Simulation summary

LAK run on rocksalt stannous selenide (remark: doubtful: the gap is so narrow that the bands may be crossed or inverted) finished: calculated smallest direct gap = 0.089 eV; vs observed: SnSe (orthorhombic (GeS-type, Pnma)): smallest direct gap 1.07 eV (single crystal, 20 K, photoreflectance)
PBEsol+U run on ScBi2FeO6 [R3], under biaxial strain of -2% in the (0001) plane finished: volume = 12.7 Å³/atom
GGA-PBEsol run on In2BAlN4 [I-4], under biaxial strain of +2% in the (001) plane finished: strain normal to the (001) plane = -2.591 %
mBJ run on Sc3InN4 [P2_1/m] finished: mean electron mass = 0.55 m_e